DFT results

Within BLYP, Ag7AsS6 (P2_13, cubic) (remark: it relaxed far from the starting structure) is found to have a mean atomic volume of 29.3 Å³/atom. Measurements on it find a volume of 20.52 Å³/atom (diffraction).
Within vdW-DF2, rutile IrO2 is found to have a mean atomic volume of 11.6 Å³/atom. In experiments on it, the volume is 10.68 Å³/atom (diffraction).
Bi12SiO20 (I23) was studied in HSEsol, where its mean atomic volume equals 15.3 Å³/atom. Measurements on Bi12SiO20 (I23) find a volume of 15.63 Å³/atom (diffraction).
Within HSE06+D3, Rb2In2(Te4O10)(TeO3)2 (P-1, triclinic) is found to have a mean atomic volume of 16.9 Å³/atom. Measurements on Rb2In2(Te4O10)(TeO3)2 (P-1) find a volume of 17.27 Å³/atom (298 K, diffraction).